DFT results

strained cells' levels (r2SCAN, without spin-orbit coupling) predicts that Cd4Te3Se in P-43m has a holes' deformation potential of 1.9 eV.

an optimally tuned hybrid with spin-orbit coupling predicts that chalcopyrite copper aluminium diselenide has a calculated band gap of 2.6 eV. In experiments on CuAlSe2 (I-42d), the band gap is 2.67 eV (chalcopyrite).

DFT (r2SCAN) gives Heusler Rh2NiSn a volume of 14 Å³ per atom. Measurements on it find a volume of 14.44 Å³/atom (diffraction).

HSEsol predicts that Cd3BeTe4 in P-43m, #215 has a calculated band gap of 2.1 eV.